Computed values

Crystal & Space group & System & experimental value & Theory & Remark & Result \\
\hline
Cd$_2$GeSiBi$_4$ & #82 & - & - & WC & - & V/N 33.7 Å³ per atom \\
SnGeSeTe & #11 & - & - & rSCAN & - & calculated band gap 0.54 eV \\
ZrGeSiN4 & Imma & - & - & GGA-PBEsol & - & calculated band gap 0.33 eV \\
CsPbTlCl$_6$ & #149 & (11-20) in-plane biaxial strain of -1% & - & r²SCAN+SOC & - & V/N 37.8 Å³ per atom \\
scheelite-type YVO4 & I41/a & +2% uniaxial strain along [001], other dimensions held & - & r²SCAN & - & mean NN distance 1.830 angstrom; d$_{min}$(V–first shell) 1.725 angstrom; largest V–ligand distance in the first coordination shell 1.725 angstrom \\
BaPbCl$_4$ & #123 & - & - & LDA & - & static ε$_r$ 17.1 \\
MgFePt$_2$ & #123 & - & - & GGA-PBEsol & - & density of states within about 0.2 eV of the Fermi energy 0.515 states/eV per atom; average Fermi velocity 5.142 10⁵ m/s; spin polarization around the Fermi energy -43.26 %; largest local spin magnetic moment μ$_{spin}$ 2.981 μ_B \\
BI$_3$ & #176 & under 2 GPa pressure & BI3 (P63/m) at ambient pressure: volume = 38.96 Å³/atom (diffraction) & r²SCAN+D4 & - & V/N 33.3 Å³ per atom \\
TiAs & #194 & uniaxial strain ∥ [11-20]: +1.5% & - & HSE & - & density of states within about 0.2 eV of the Fermi energy 0.317 states/eV per atom; strain-induced change in total energy 1.393 meV atom⁻¹; uniaxial tensile stress (negative in compression) 2.026 GPa \\
WAs$_2$ & #181 & - & - & GGA-PBEsol & - & formation energy 0.30 eV per atom \\
NiPtAl$_2$ & #123 & uniaxial strain ∥ [001]: +0.8% & - & HSE & without LO-TO splitting & highest optical phonon frequency at Γ 340 cm-1 \\
Hf2CS MAX phase & P63/mmc & - & - & LDA & doubtful: it includes the strain energy of another functional's geometry & formation energy -1.59 eV per atom \\
MgCd3Se4 & P-43m & - & - & MACE-MPA-0 (machine-learned potential) & - & ω$_{max}$(Γ) of the simulation cell 273.2 cm-1 \\
Na$_2$HgBr$_2$Cl$_2$ & #65 & - & - & AM05 & - & conduction-band effective mass 0.39 m0 \\
Sr2Ca4TeSe4S & C2 & - & - & GGA-PBEsol & - & average electronic part of the relative permittivity 5.812; polarization-averaged long-wavelength refractive index 2.411 \\
TiSiC$_2$ & #115 & under 15 GPa pressure & - & GGA-PBEsol & without LO-TO splitting & highest optical phonon frequency at Γ 821 cm-1 \\
NiSi & Pmmn & on the lattice of NiAl & - & LDA & - & density of states within about 0.2 eV of the Fermi energy 0.264 states/eV per atom; average Fermi velocity 4.540 10⁵ m/s \\
LuCuSn & P63/mmc & - & - & BEEF-vdW & - & density of states within about 0.2 eV of the Fermi energy 0.387 states/eV per atom \\
RbKLi$_2$Se$_2$ & #99 & (110) in-plane biaxial strain of -3% & - & r²SCAN & - & a-axis length 4.517 angstrom; lattice constant c 7.181 angstrom; D$_{calc}$ 3.362 g/cm3; mean NN distance 2.852 angstrom; d$_{min}$(Rb–first shell) 3.329 angstrom; largest Rb–ligand distance in the first coordination shell 3.461 angstrom \\
SrNiAgGa & #160 & - & - & MACE-MPA-0 (machine-learned potential) & - & V/N 22.5 Å³ per atom \\
B$_3$As$_2$Sb & #156 & - & - & evGW0@r²SCAN & - & calculated band gap 1.31 eV \\
NiAuCd$_2$ & #160 & - & - & GGA-PBEsol & - & θ$_D$ from elastic constants 172.7 K \\
MgMnCo$_2$ & #123 & - & - & HSE & doubtful: it relaxed to a cell whose proportions differ from the given one's by over 8% & softest optical mode frequency at q = 0 (negative if unstable) 132.3 cm-1 \\
BaMgCu2Si2 & P-3m1 & - & - & MACE-MPA-0 (machine-learned potential) & - & V/N 20.1 Å³ per atom \\